DFT results

Calculations on CsCl-type TiRu with r2SCAN yield a DOS near E_F (about ±0.4 eV) of 0.239 states/eV per atom.
Calculations on rhombohedral BaPb3 (space group R-3m, #166) with PBEsol yield a DOS near E_F (about ±0.4 eV) of 0.489 states/eV per atom.
With LAK, we obtain for δ-tungsten mononitride a DOS near E_F (about ±0.4 eV) of 0.505 states/eV per atom.
Calculations on a neutral carbon vacancy defect (site 2 of 2) in hexagonal Ti6AlSiC4 (space group P-6m2, #187) (48-atom cell) with LDA yield a DOS near E_F (about ±0.4 eV) of 0.371 states/eV per atom.
Calculations on L12 NbZn3 with PBEsol yield a DOS near E_F (about ±0.4 eV) of 0.352 states/eV per atom.
With PBE+D3(BJ), we obtain for Zr2Mo2S7Br (space group Pm) (close pair) (remark: doubtful) a DOS near E_F (about ±0.4 eV) of 0.326 states/eV per atom.
Experimentally, FeGe (P6/mmm) has an ordered moment of 1.5 μB (B35-type hexagonal kagome (CoSn type), single crystal, for Fe, neutron scattering). Calculations on hexagonal FeGe (space group P6/mmm) with PBE yield a DOS near E_F (about ±0.4 eV) of 0.824 states/eV per atom, a degree of spin polarisation around E_F of -48.22 % and a largest on-site spin moment of 1.400 μ_B.
Calculations on monoclinic TiPt7Si8 (space group Pm, #6) with r2SCAN yield a DOS near E_F (about ±0.4 eV) of 0.347 states/eV per atom.